Simulation summary

Q: What does DFT (r2SCAN) give for SrAg2Si2 (I4/mmm)?
A: The mass per unit volume is 5.91 g cm⁻³, the signed distance to the hull of all other phases (positive above) is 9 meV atom⁻¹, the cohesive energy (E_coh) is 3.68 eV atom⁻¹ and the Fermi-level density of states is 0.28 per eV per atom.
Experiment gives it a density of 5.94 g/cm³ (ThCr2Si2 type, X-ray density, X-ray diffraction).

Task: estimate the a study of an altermagnet's splitting in HSE06 (with r2SCAN's k-mesh correction) result for monoclinic Cu2CsClF5 (Cc) (remark: from a coarse k-mesh).
Answer: average altermagnetic spin splitting (HSE06) 0.083 eV

Q: What does DFT (r2SCAN) give for tetragonal NiK2F5 (P4/mmm)?
A: The cell volume per atom is 16.0 Å3/atom.

Task: estimate the DFT (r2SCAN) result for rhombohedral RhSr3O6 (R-3c).
Answer: cell volume per atom 15.2 Å3/atom

Task: estimate the r2SCAN+rVV10 result for 2H-CdI2.
Answer: magnetic moment 0.00 μ_B/atom

Task: estimate the DFT (r2SCAN) result for filled skutterudite Fe4NdP12.
Answer: shear elastic modulus 129 GPa and modulus of elasticity 308 GPa

Q: What does r2SCAN+U give for orthorhombic CrBeO3 (Pnma)?
A: The cell volume per atom is 8.7 Å3/atom.

Task: estimate the r2SCAN+rVV10 result for monoclinic CoMnSi2 (P2_1).
Answer: E_form -0.40 eV atom⁻¹

Q: What does r2SCAN+U give for orthorhombic SnFeSr2O5 (Ima2)?
A: The E_form is -2.40 eV atom⁻¹.

Q: What does DFT-PBE give for monoclinic Gd2NCl3 (C2/c)?
A: The E_form is -2.15 eV atom⁻¹.

Q: What does DFT (r2SCAN) give for Pt4Zn5Ga3 (P-43m)?
A: The bulk modulus K is 126 GPa.

Task: estimate the DFT (r2SCAN) result for hexagonal Al2Ti4Zr3 (P6_3/mmc).
Answer: E_form -0.18 eV atom⁻¹

Task: estimate the r2SCAN+U result for tetragonal TcMoF6 (P4/mmm).
Answer: magnetic moment 0.00 μ_B/atom

Task: estimate the r2SCAN+rVV10 result for tetragonal PbIF (P4/nmm).
Answer: bulk modulus K 27 GPa

Task: estimate the PET-MAD corrected by r2SCAN+D4, by classical dynamics at 300 K result for monoclinic La(OH)3·H2O (Pm) (temperature: 800).
Answer: linear thermal expansion coefficient at 300 K from molecular dynamics with a DFT-corrected potential 14.4 ×10⁻⁶ K⁻¹

Task: estimate the DFT (r2SCAN) result for CeCd3As3 (P63/mmc).
Answer: mass per unit volume 6.36 g cm⁻³, signed distance to the hull of all other phases (positive above) 5 meV atom⁻¹ and cohesive energy (E_coh) 2.91 eV atom⁻¹

Q: What does r2SCAN+rVV10 give for rhombohedral PbSrF6 (R-3)?
A: The mass per unit volume is 6.44 g cm⁻³, the signed distance to the hull of all other phases (positive above) is 9 meV atom⁻¹ and the cohesive energy (E_coh) is 4.26 eV atom⁻¹.

Q: What does DFT (r2SCAN) give for rhombohedral AlBiO3 (R3c)?
A: The E_form is -2.27 eV atom⁻¹.

Task: estimate the r2SCAN+rVV10 result for orthorhombic Rh2KSiP (Pnma).
Answer: magnetic moment 0.00 μ_B/atom

Task: estimate the DFT (r2SCAN) result for cubic ReBa2NaH6 (Fm-3m).
Answer: mass per unit volume 5.94 g cm⁻³, signed distance to the hull of all other phases (positive above) 38 meV atom⁻¹ and cohesive energy (E_coh) 3.11 eV atom⁻¹

Q: What does hybrid DFT (HSE06) give for NdSBr (P21/c) (remark: 4f levels left out)?
A: The calculated bandgap energy is 3.49 eV.

Task: estimate the DD-r2SCANH with spin-orbit coupling result for monoclinic NbYO4 (P2/c).
Answer: calculated bandgap energy 5.80 eV
Experiment gives NbYO4 (monoclinic fergusonite, C2/c) a band gap of 4.55 eV (powder, UV-vis diffuse reflectance).

Task: estimate the DFT-PBE result for orthorhombic PdCs2O2 (Immm).
Answer: calculated bandgap energy 0.70 eV

Q: What does HSE06+D3 give for rhombohedral MgBi2Se2S2 (R-3m)?
A: The calculated E_g^dir is 1.18 eV and the mass per unit volume is 6.65 g cm⁻³.